DFT results

compound	space group	system	method	remark	result	expt.
La3Se2SF3	R32	-	DFT-r2SCAN	-	hole mass (harmonic mean over directions) 0.614 m_e	-
MoNi4	I4/m	-	optB88-vdW	-	volume 11.6 Å³/atom	volume 11.66 Å³/atom (diffraction)
Zr2TiSe4Te2	C2/m	-	HSE06+D3(BJ)	-	density of states within about 0.2 eV of the Fermi level 0.135 states/eV per atom	-
Nb5Mo	Cmmm	uniaxial [010] strain of -3.6%, laterally clamped	TM	-	density of states within about 0.2 eV of the Fermi level 1.172 states/eV per atom	-
Al7Sb	P-6m2	-	DFT-HSE06	-	density of states within about 0.2 eV of the Fermi level 0.375 states/eV per atom	-
Ti3Ga5	Pmmm	-	vdW-DF3-opt1	-	volume 15.2 Å³/atom	-
TiMo2TaSi4	Pmm2	-3% uniaxial strain parallel to [010]	HISS	-	density of states within about 0.2 eV of the Fermi level 0.338 states/eV per atom; energy relative to the unstrained cell 11.53 meV/atom; uniaxial stress, positive in tension -6.261 GPa	-
AgIn5	P-62m	-	DFT (LDA)	-	volume 23.0 Å³/atom	-
BaMg3La2	P4/mmm	-4.5% uniaxial strain parallel to [110]	AM05	-	volume 32.0 Å³/atom	-
Ta4CuNi2	Cmmm	-	PET-OMat-S (machine-learned potential)	-	volume 14.9 Å³/atom	-
SrC6	R-3m	-	DFT (LDA)	-	lowest optical phonon at the zone centre (negative if imaginary) 73.50 cm⁻¹	-
Ca2PtAuP2	P-6m2	+3% biaxial strain in the (001) plane	DFT-HSE06	-	density of states within about 0.2 eV of the Fermi level 0.155 states/eV per atom; energy relative to the unstrained cell 14.94 meV/atom; mean in-plane stress, positive in tension 3.948 GPa	-
hexagonal LiO	-	-1% uniaxial strain parallel to [11-20]	PET-OMAD-S+D3(BJ) (machine-learned potential)	-	energy relative to the unstrained cell 0.407 meV/atom; uniaxial stress, positive in tension -1.698 GPa	-
Tl2PBi	I-42d	-	PET-OMAD-S (machine-learned potential)	metallic, and in good metals electrons carry most of the heat; the lattice part leaves out scattering by electrons, so may be too high	lowest optical phonon at the zone centre (negative if imaginary) 17.58 cm⁻¹; mean lattice thermal conductivity at 300 K 0.519 W/(m K); lattice thermal conductivity across the c axis at 300 K 0.548 W/(m K); lattice thermal conductivity along the c axis at 300 K 0.460 W/(m K); mean lattice thermal conductivity at 300 K with a single isotope of each element 0.519 W/(m K)	-
SnSi5C6	P3m1	-	r2SCAN+D3(BJ)	-	mean electron mass 0.46 m_e	-
Ti4AgAl5	P4/mmm	-	PET-OMat-S (machine-learned potential)	-	elastic constant C44 85.74 GPa; Poisson's ratio (Hill average) 0.291; longitudinal speed of sound in a polycrystal 6.323 km/s; transverse speed of sound in a polycrystal 3.432 km/s; elastic Debye temperature 449.7 K	-